| compound | symmetry | system | expt. | method | remark | result |
|---|---|---|---|---|---|---|
| Na2Ca6Mn8Si15H3O42(BO3) | P1 | neutral v_Si center | - | r2SCAN+U | - | ΔM_tot per vacancy 0.00 Bohr magnetons |
| Ti2BC | C2/m | (40-3) surface | - | PET-MAD, on structures that it relaxed and DFT didn't | on (40−3), nearest to Ti | activation energy for H2O* dissociation (ML potential energies and geometries) 0.22 eV; transition-state energy for H2O dissociation (MLIP energies and geometries) -1.02 eV |
| Y6Pt7Zn | R-3 | (11-20) surface | - | r²SCAN | - | workfunction 3.5 eV |
| Cs4CaH4S | I4/m | - | - | r2SCAN+U ΔSCF, scaled to measurement | - | estimated lowest 4f→5d absorption energy of Ce³⁺ 2.09 eV |
| KBaAlTe3 | Pnma | - | - | r2SCAN+rVV10 | - | volume 36 A^3/atom |
| BiTi8O7 | Cmmm | - | - | r²SCAN | the magnetic order is undecided | highest magnetic moment on any atom 0.29 Bohr magnetons; magnetic polarization J 0.05 T; absolute spin polarisation at the Fermi level 26 %; lowest energy among non-FM spin configurations, referenced to FM 1 meV per magnetic atom |
| Cs10Ag5MnTa4Te20 | Fdd2 | - | - | r2SCAN+rVV10 | the magnetic order is undecided | highest magnetic moment on any atom 3.92 Bohr magnetons; magnetic polarization J 0.03 T; lowest energy among non-FM spin configurations, referenced to FM 0.0 meV per magnetic atom |
| Ac3AsS3 | R3c | - | - | HSE06 | - | calculated band gap E_g 1.8 eV |
| Zr6GeN2Te | Pmmn | - | - | r²SCAN | - | magnetic moment per atom 0.0 μB/atom |
| CaY6TcSi8O28 | P1 | (1-10) surface | - | r²SCAN | - | surface energy σ 1.2 J m⁻² |
| Ca7Cd2Se3S6 | P-3m1 | neutral v_S center | - | r2SCAN+rVV10 | - | ΔM_tot per vacancy 0.00 Bohr magnetons |
| MgTe | Pnnm | - | MgTe (P63mc): volume = 33.00 Å³/atom (diffraction) | r²SCAN | - | volume 35 A^3/atom |
| Cs2NiPd29S4 | P1 | - | - | r²SCAN | - | bulk modulus K 74 GPa |
| In2(CN2)3 | R-3c | - | - | the study of doping limits (r2SCAN+rVV10, against HSE06's band edges) | - | p-type Fermi-level pinning energy above the valence-band maximum 1.37 eV; n-type pinning energy below the CBM -0.32 eV |
| HfGe2O6 | Pbcn | - | - | r²SCAN | - | E_b (hydrogenic donor) 27.2 meV; hydrogenic donor radius 16.4 Å; static permittivity ε_s in the screened Coulomb potential of a point charge 16.0 |
| Ba2Sr4Hf3O10S2 | Cmce | - | - | r²SCAN | - | ρ 6.38 g/cm3; ΔE vs. competing phases 15 meV atom⁻¹; cohesive energy E_c 6.43 eV atom⁻¹ |
| Sc2HfTiIr4 | Pm | - | - | r²SCAN | - | magnetic moment per atom 0.0 μB/atom |
| GeIr2O6 | P-42_1m | - | - | r²SCAN | - | magnetic moment per atom 0.0 μB/atom |
| CaGd2Mg2Si3O12 | I4_1/acd | - | - | r²SCAN | the magnetic order is undecided | magnetic moment per atom 0.0 μB/atom |
| La3CuSiSe7 | P6_3 | - | - | r2SCAN+rVV10, without spin-orbit coupling, over all directions | - | CBM effective mass 0.85 m₀ |
| TlZr4Te5 | P3m1 | - | - | r2SCAN+rVV10 | - | ρ 7.67 g/cm3; ΔE vs. competing phases 19 meV atom⁻¹; cohesive energy E_c 4.83 eV atom⁻¹; density of states at the Fermi level 0.36 per eV per atom |
| CrV2MoN5 | P6_3mc | - | - | r²SCAN | - | magnetic moment per atom 0.0 μB/atom |
| LaC9 | P6/mmm | - | - | r2SCAN+rVV10 | - | ρ 3.63 g/cm3; ΔE vs. competing phases 37 meV atom⁻¹; cohesive energy E_c 7.44 eV atom⁻¹; density of states at the Fermi level 0.17 per eV per atom |
| PtRhSbTe3 | P2_1 | - | - | r2SCAN+rVV10 | - | ρ 9.63 g/cm3; ΔE vs. competing phases 83 meV atom⁻¹; cohesive energy E_c 4.13 eV atom⁻¹; density of states at the Fermi level 0.56 per eV per atom |
| Co3Ni2Ge3B | P63/mcm | - | - | r²SCAN | - | volume 11 A^3/atom |
| CaEr3Co7Si7 | P4/nmm | - | - | PBEsol | - | volume 15 A^3/atom |
| Mg4SnGe11Se24 | P2 | - | - | r2SCAN+rVV10 | - | magnetic moment per atom 0.0 μB/atom |
| MgBe2(PO4)2 | P-31c | - | - | r²SCAN | - | calculated direct gap E_g^dir 6.99 eV |
| (NH4)8(ClO4)(IO4)7 | C2 | - | - | HSE06+D3 | - | magnetic moment per atom 0.0 μB/atom |
| Ca3Ag8PbV16O48 | P422 | (101) surface | - | r²SCAN | - | surface energy σ 0.6 J m⁻² |
| wurtzite GaAs | - | (10-10) surface | - | r²SCAN | on (10−10), next to As and Ga | H2 dissociation barrier starting from the gas-phase molecule at the r2SCAN level 1.02 eV; DFT-r2SCAN transition-state energy for bond cleavage in H2 1.02 eV; r2SCAN dissociative adsorption energy of H2 (adjacent fragments) 0.11 eV |
| ZnGeMoO6 | Pbcn | - | - | HSE06 | - | ΔE_f -1.7 eV atom⁻¹ |